DFT results

Mo$_{3}$Ir$_{2}$Cu$_{3}$ (Amm2, No. 38) by DFT (PBEsol) -> volume 14 Å³ per atom
VGaF$_{6}$ (R-3, No. 148) by r2SCAN meta-GGA -> volume 12 Å³ per atom
L12 TiPd$_{3}$ (Pm-3m, No. 221), uniaxially strained by -3% along [111] by OFR2 -> volume 14 Å³ per atom [measured: unstrained TiPd3 (Pm-3m): volume = 13.94 Å³/atom (diffraction)]
alpha-LiIO$_{3}$, external pressure of 2.5 GPa by r2SCAN meta-GGA -> volume 12 Å³ per atom [measured: LiIO3 (P63) at ambient pressure: volume = 13.44 Å³/atom (diffraction)]
RbCl$_{2}$F (P4/mmm, No. 123), uniaxially strained by -0.5% along [100] by SCAN -> volume 26 Å³ per atom
KN$_{3}$ (R-3m, No. 166) by SCAN0 -> volume 20 Å³ per atom [measured: KN3 (I4/mcm): volume = 16.62 Å³/atom (diffraction)]
ZrPtPdZn (F-43m, No. 216) by SevenNet-0 (machine-learned potential) -> volume 17 Å³ per atom
RbKZnO$_{2}$ (I4mm, No. 107) by r2SCAN meta-GGA -> volume 22 Å³ per atom
SrLuCuSe3 (Cmcm) by PET-OMAD-S (machine-learned potential) -> volume 23 Å³ per atom
Ca$_{2}$Ga$_{4}$SO$_{7}$ (R3m, No. 160) by r2SCAN meta-GGA -> volume 12 Å³ per atom
Mo$_{3}$As$_{2}$P (R32, No. 155) by DFT (PBEsol) -> volume 15 Å³ per atom
HfV$_{2}$Al$_{2}$In$_{2}$ (Imm2, No. 44) by DFT (PBEsol) -> volume 17 Å³ per atom
Si$_{3}$C (Imm2, No. 44) by HSE06 hybrid DFT -> volume 15 Å³ per atom
Li$_{6}$NI$_{3}$ (P-3m1, No. 164) by DFT (PBEsol) -> volume 19 Å³ per atom
KF$_{2}$ (I4/mmm, No. 139) by MS1 -> volume 17 Å³ per atom
Cu2ZnCl4 (P-42m) by PET-OMat-S+D3(BJ) (machine-learned potential) -> volume 21 Å³ per atom
Hf$_{2}$VS$_{3}$Se$_{3}$ (P3m1, No. 156) by rVV10 -> volume 23 Å³ per atom
NaLiCdO2 (P3m1) by MACE-MPA-0 (machine-learned potential) -> volume 13 Å³ per atom
Ba$_{2}$InTaO$_{6}$ (Fm-3m, No. 225) by r2SCAN+rVV10 -> volume 14 Å³ per atom
Zn6S2TeSe3 (P1) by MACE-MPA-0 (machine-learned potential) -> volume 23 Å³ per atom
NbTe$_{2}$ (R3m, No. 160) by vdW-DF3-opt2 -> volume 27 Å³ per atom [measured: NbTe2 (C2/m): volume = 26.20 Å³/atom (diffraction)]
Re3Si4 (I4/mmm) by DFT (PBEsol) -> volume 13 Å³ per atom
Pt (P6$_{3}$/mmc, No. 194) by MEAM (force field) -> volume 15 Å³ per atom [measured: Pt (Fm-3m): volume = 15.09 Å³/atom (diffraction)]
CGeSi$_{4}$ (P3m1, No. 156) by r2SCAN meta-GGA -> volume 17 Å³ per atom